Simulation summary

[DFT-r2SCAN] tetragonal strontium silver silicide (SrAg2Si2) (space group I4/mmm), ε_biax = +2% in the (001) plane (remark: without LO-TO splitting): highest zone-center phonon = 399 cm-1
[PBE+D3(BJ)] rhombohedral gallium sulfide (GaS) (space group R-3m), ε_biax = +1.2% in the (0001) plane (remark: without LO-TO splitting): highest zone-center phonon = 360 cm-1 [experiment: GaS (3R rhombohedral R-3m): highest zone-centre phonon = 362 cm⁻¹ (film, Raman)]
[PET-OMat-S (machine-learned potential)] orthorhombic Pb3SSe2SnTe (space group Pmm2) (remark: without LO-TO splitting): highest zone-center phonon = 157 cm-1
[DFT-PBE] InGaN2 (space group P3m1), +0.5% biaxial strain in the (10-10) plane (remark: without LO-TO splitting): highest zone-center phonon = 613 cm-1
[DFT-PBE] hexagonal hafnium sulfide (Hf2S) (space group P63/mmc), 8 GPa (remark: without LO-TO splitting): highest zone-center phonon = 342 cm-1
[DFT (LDA)] orthorhombic ordered Ga0.5Al0.5P (space group Pmc21) (remark: without LO-TO splitting): highest zone-center phonon = 442 cm-1
[DFT (LDA)] tetragonal tin zinc oxide (SnZnO2) (space group P4/nmm) (remark: without LO-TO splitting): highest zone-center phonon = 604 cm-1
[DFT-PBEsol] trigonal AlAsIn2Sb2 (space group P3m1) (remark: without LO-TO splitting): highest zone-center phonon = 343 cm-1
[MACE-MPA-0+D3(BJ) (machine-learned potential)] PtO2, sheet, -0.8% biaxial strain in its plane (remark: without LO-TO splitting): highest zone-center phonon = 550 cm-1
[PET-MAD-S 1.6 (machine-learned potential)] tetragonal mercury strontium nitride (HgSrN) (space group P42/mmc) (remark: without LO-TO splitting): highest zone-center phonon = 516 cm-1
[MACE-MPA-0 (machine-learned potential)] La4MnFe3Si4 (space group P-4m2) (remark: without LO-TO splitting): highest zone-center phonon = 339 cm-1
[DFT-PBEsol] RhAl3 (space group R-3m) (remark: without LO-TO splitting): highest zone-center phonon = 363 cm-1